## PdNaCsI2Br4 (space group I-4m2, #119), at 1.5 GPa
DFT-r2SCAN results
lattice constant a: 8.174 Å
lattice constant c: 8.700 Å
density: 4.775 g/cm³
mean distance to the nearest neighbour: 2.813 Å
shortest distance from Na to its first shell of neighbours: 3.643 Å
longest distance from Na to its first shell of neighbours: 3.643 Å

## ordered Si0.5Ge0.5 (space group Ama2, #40)
DFT-r2SCAN results
lattice constant a: 3.924 Å
lattice constant b: 11.09 Å
lattice constant c: 7.845 Å
density: 3.919 g/cm³
mean distance to the nearest neighbour: 2.378 Å
shortest distance from Si to its first shell of neighbours: 2.365 Å

## hexagonal cadmium telluride, -1.5% uniaxial strain along [0001]
DFT-PBE results
lattice constant a: 4.695 Å
lattice constant c: 7.551 Å
density: 5.529 g/cm³
mean distance to the nearest neighbour: 2.856 Å
shortest distance from Te to its first shell of neighbours: 2.856 Å
longest distance from Te to its first shell of neighbours: 2.862 Å
observed: unstrained CdTe (P63mc): a = 4.57, c = 7.47 Å; unstrained CdTe (wurtzite, P63mc): density = 5.9 g/cm³ (300 K)

## defect chalcopyrite cadmium thioaluminate
DFT-r2SCAN results
lattice constant a: 5.595 Å
lattice constant c: 10.15 Å
density: 3.080 g/cm³
mean distance to the nearest neighbour: 2.297 Å
shortest distance from Al to its first shell of neighbours: 2.254 Å
longest distance from Al to its first shell of neighbours: 2.260 Å
observed: a = 5.552 Å (tetragonal, single crystal), density = 3.06 g/cm³ (thiogallate)

## CuScRbN2 (space group P-4m2, #115)
DFT (LDA) results
lattice constant a: 3.778 Å
lattice constant c: 6.172 Å
density: 4.185 g/cm³
mean distance to the nearest neighbour: 2.237 Å

## SnHf2Sr3O9 (space group P4/mmm, #123), at 2.5 GPa
DFT-r2SCAN results
lattice constant a: 4.080 Å
lattice constant c: 12.19 Å
density: 7.223 g/cm³
mean distance to the nearest neighbour: 2.200 Å
shortest distance from Sn to its first shell of neighbours: 2.014 Å
longest distance from Sn to its first shell of neighbours: 2.040 Å

## MnCrP2S6 (space group C2, #5), +1% biaxial strain in the (001) plane
rev-vdW-DF2 results
lattice constant a: 5.955 Å
lattice constant b: 10.32 Å
lattice constant c: 6.531 Å
density: 3.134 g/cm³
mean distance to the nearest neighbour: 2.159 Å
shortest distance from P to its first shell of neighbours: 2.077 Å

## ordered PbSn0.5Ge0.5 (space group P-4m2, #115), -2% uniaxial strain along [110]
DFT-r2SCAN results
lattice constant a: 4.604 Å
lattice constant c: 6.621 Å
density: 7.169 g/cm³
mean distance to the nearest neighbour: 2.806 Å
shortest distance from Sn to its first shell of neighbours: 2.898 Å
longest distance from Sn to its first shell of neighbours: 2.898 Å